{"formula": "WSSe", "sg": "R3m", "case": "2D sheet, 3 layers", "xc": "PBE+D3(BJ)", "calculated Eg (direct) [eV]": 0.428, "lab value": "WSSe (alloy, P63/mmc): optical gap = 1.77 eV (1 layer, micro-photoluminescence peak)"}
{"formula": "wurtzite magnesium telluride (101̄0)", "case": "15.8 Å film", "xc": "HSE06@PBE", "calculated Eg (direct) [eV]": 3.249, "lab value": "bulk MgTe (β, wurtzite, P63mc): band gap = 3.49 eV (direct)"}
{"formula": "InGaO₃ (indium gallium oxide)", "sg": "R3̄", "xc": "DFT-PBEsol", "calculated Eg (direct) [eV]": 1.853, "lab value": "InGaO3 (β-Ga2O3 type, C2/m): band gap = 3.3 eV (approximate)"}
{"formula": "AlN (aluminium nitride)", "sg": "Fm3̄m", "case": "(110) surface, 4.3 Å film", "xc": "hybrid DFT (HSE06)", "calculated Eg (direct) [eV]": 0.826, "lab value": "AlN (F-43m): smallest direct gap = 5.93 eV (film, spectroscopic ellipsometry)"}